{"compound": "NiAs-type MoN", "system": "+1.5% strain applied along the [0001] axis", "method": "PBE", "average volume per atom [Å³/atom]": 10.1, "expt.": "unstrained MoN (P63mc): volume 10.01 Å³/atom (diffraction)"}
{"compound": "Mg2SSe", "space_group": "P3m1", "method": "PET-MAD-S 1.6 (machine-learned potential)", "average volume per atom [Å³/atom]": 24.5}
{"compound": "GeSb₂Te₄", "space_group": "No. 119", "system": "0.5 GPa", "method": "MACE-MPA-0 (machine-learned potential)", "average volume per atom [Å³/atom]": 31.7}
{"compound": "WO₂", "space_group": "No. 160", "method": "LDA", "average volume per atom [Å³/atom]": 11.1, "expt.": "WO2 (P21/c): volume 11.09 Å³/atom (diffraction)"}
{"compound": "ordered Ba₀.₅Ca₀.₅CuO₂", "space_group": "No. 38", "method": "PBE", "average volume per atom [Å³/atom]": 15.3}
{"compound": "antifluorite Na₂S", "system": "(001) in-plane biaxial strain of +1.6%", "method": "PBE", "average volume per atom [Å³/atom]": 24.1, "expt.": "unstrained Na2S (Fm-3m): volume 23.39 Å³/atom (diffraction)"}
{"compound": "NaZn₂", "space_group": "No. 191", "system": "8 GPa", "method": "PW91", "average volume per atom [Å³/atom]": 15.9}
{"compound": "BiRuLa₂O₆", "space_group": "No. 146", "system": "7.5 GPa", "method": "vdW-DF-C09", "average volume per atom [Å³/atom]": 13.7}